DFT results

compound  symmetry  case  theory  result  experiment
Sc3V2F15 (scandium vanadium fluoride)  No. 38  -  r2SCAN+U  crystallographic density D_x 2.74 g/cm^3; energy relative to the most stable decomposition products 19 meV atom⁻¹  -
ThHfPt2  P21/m  no spin  r²SCAN  heat of formation -1.2 eV atom⁻¹  -
MnMoO4 (manganese molybdenum oxide)  No. 216  -  r²SCAN  maximum local moment m_max 3.90 μ_B; net magnetization 0.00 T; ferromagnetic stabilization energy relative to the lowest competing magnetic order -22 meV per magnetic atom  -
VO2 (vanadium oxide)  No. 29  -  r2SCAN+U  crystallographic density D_x 4.69 g/cm^3; energy relative to the most stable decomposition products -16 meV atom⁻¹  VO2 (monoclinic, P21/c): density 4.65 g/cm³ (X-ray density)
Gd2Mn2I (gadolinium manganese iodide)  No. 187  -  r2SCAN+rVV10  crystallographic density D_x 7.32 g/cm^3; cohesive energy 3.82 eV atom⁻¹; Fermi-level density of states 0.711 per eV per atom  -
La2ZnSi2 (lanthanum zinc silicide)  No. 194  -  r²SCAN  volume per atom 26 Å^3/atom  -
NaLu2OF5  No. 1  -  r²SCAN  volume per atom 12 Å^3/atom  -
SrAgO2 (strontium silver oxide)  No. 63  -  r²SCAN  crystallographic density D_x 5.94 g/cm^3; energy relative to the most stable decomposition products 67 meV atom⁻¹  -
Na2Cd(SO4)2·2H2O  No. 14  -  r2SCAN+rVV10  total magnetic moment per atom 0.0 μ_B/atom  -
Tl4Pb3P4S15  No. 1  -  r²SCAN  crystallographic density D_x 4.72 g/cm^3; energy relative to the most stable decomposition products 41 meV atom⁻¹; cohesive energy 3.36 eV atom⁻¹  -
GdYbLuO4  Pmc21  -  r²SCAN  ferromagnetic stabilization energy relative to the lowest competing magnetic order 0.0 meV per magnetic atom  -
ThAl3 intermetallic  No. 221  -  r²SCAN  heat of formation -0.3 eV atom⁻¹  ThAl3 (P63/mmc): formation enthalpy -26.7 kcal/mol (298 K)
Tl3Fe3V2O11 (thallium iron vanadium oxide)  No. 1  -  r²SCAN  volume per atom 16 Å^3/atom  -
Fe2SeS3  No. 6  -  HSE  calculated minimum direct band gap 2.38 eV  -
ZrHgGeTe  No. 129  -  r²SCAN  modulus of rigidity 24 GPa; modulus of elasticity in tension 57 GPa  -
Fe3GaH (iron gallium hydride)  No. 221  -  r²SCAN  maximum local moment m_max 2.41 μ_B; net magnetization 1.73 T; spin polarization ratio at the Fermi energy (absolute value) 5 %; ferromagnetic stabilization energy relative to the lowest competing magnetic order 141 meV per magnetic atom  -
NaIn3Se4 (sodium indium selenide)  No. 97  -  HSE  calculated minimum direct band gap 2.31 eV  -
Mn2ScSbO6  P21/c  -  r2SCAN+rVV10  calculated minimum direct band gap 2.71 eV  -
SrTcRhSi2 (strontium technetium rhodium silicide)  No. 129  -  GGA-PBEsol  volume per atom 18 Å^3/atom  -
YCu3Se3  R-3  -  HSE  volume per atom 20 Å^3/atom  -
MnFeTaO6 (manganese iron tantalum oxide)  No. 113  -  r²SCAN  maximum local moment m_max 3.82 μ_B; net magnetization 0.00 T; ferromagnetic stabilization energy relative to the lowest competing magnetic order -96.7 meV per magnetic atom  -
Fe3V2SbO12  No. 9  -  r2SCAN+U  calculated bandgap 1.8 eV  -
LiZnP  F-43m  -  r2SCAN+rVV10  volume per atom 15 Å^3/atom  volume 16.08 Å³/atom (diffraction)
MgMnTc2O6 (magnesium manganese technetium oxide)  No. 146  -  r2SCAN+U  volume per atom 11 Å^3/atom  -